Simulation summary

Within PET-OMat-S (machine-learned potential), a neutral N vacancy (site 8 of 8) in GeSi2N4 [Pm] (28-atom cell, from the pure elements) is found to have a defect formation energy of 4.97 eV.
Cs3OI [P6_3/mmc] was studied in LDA, where its volume equals 35.6 Å³ per atom.
Within PBE+D3(BJ), Hf2TaS2Se4 [Cm] is found to have a density of states within about 0.2 eV of the Fermi level of 0.303 states/eV per atom.
MgSiO3 (magnesium metasilicate) [C2/m] was studied in MACE-MPA-0+D3(BJ) (machine-learned potential) (remark: without LO-TO splitting), where its top optical phonon equals 973 cm⁻¹. In the lab, MgSiO3 (R-3) shows a highest zone-centre phonon of 802 cm⁻¹ (powder, 293 K, Raman spectroscopy).
SnSiO4 [C2221] was studied in MACE-MPA-0+D3(BJ) (machine-learned potential) (remark: without LO-TO splitting), where its top optical phonon equals 979 cm⁻¹.
Within PET-MAD-S 1.6 (machine-learned potential), the (10-11) surface plane of Pt2Cu3 [R-3m] (4.6 Å film) is found to have a surface energy of 1.97 J/m².
Substitutional Zn on the Ag site in CaAgP [P-62m] (1 in 9) was studied in SevenNet-l3i5 (machine-learned potential), where its substitution energy equals -0.28 eV.
Mg2CdCuZn4O8 [Pm] was studied in LDA, where its volume equals 11.8 Å³ per atom.
Within LDA, the (100) surface plane of R-niobium(V) oxide [C2/m] (6.4 Å film) is found to have an electron affinity of 4.17 eV. Measurements on Nb2O5 (phase not stated) find an electron affinity of 4.33 eV.
Within PBE+D3(BJ), a freestanding sheet of HfZrSnSe6 [P312] (2 layers) (remark: doubtful) is found to have a work function of 5.68 eV.
Within GGA-PBEsol, L12 TiAl3 [Pm-3m] is found to have a volume of 15.4 Å³ per atom.
Within LDA, substitutional Pb on the Al site in TiCo4Al [F-43m] (1 in 4) (remark: doubtful: it includes the strain energy of another functional's geometry) is found to have a substitution energy of 2.06 eV.